First-principles data

KNaO6At2 [R3]
functional: GGA-PBEsol
cell volume per atom: 16 Å³/atom

TaOCl2Br [C2/m]
functional: HSE06+D3(BJ)
cell volume per atom: 23 Å³/atom

Co3Si [Pm-3m]
functional: PET-OMat-S (machine-learned potential)
cell volume per atom: 11 Å³/atom

BaAg2As4 [Fddd]
functional: GGA-PBEsol
cell volume per atom: 24 Å³/atom

CaPd2Sn [R-3m], +3% uniaxial strain along [1-100]
functional: GGA-PBEsol
cell volume per atom: 20 Å³/atom

TiAg5 [P4/mmm]
functional: vdW-DF2
cell volume per atom: 20 Å³/atom

Na2TlInBr4 [P2/m], +3% uniaxial strain along [100]
functional: LDA
cell volume per atom: 29 Å³/atom

Ba2LaTaO6 [C2/m], at 5 GPa
functional: r²SCAN
cell volume per atom: 16 Å³/atom

In2S3 [R-3c]
functional: r2SCAN+D4
cell volume per atom: 22 Å³/atom
expt.: volume 21.83 Å³/atom (diffraction)

MgAu2Al [Fm-3m]
functional: MS-PBEl
cell volume per atom: 17 Å³/atom

AuH4WNS4 [I-4]
functional: SCAN+rVV10
cell volume per atom: 16 Å³/atom

ordered Mo0.75W0.25 [Fm-3m]
functional: LDA
cell volume per atom: 15 Å³/atom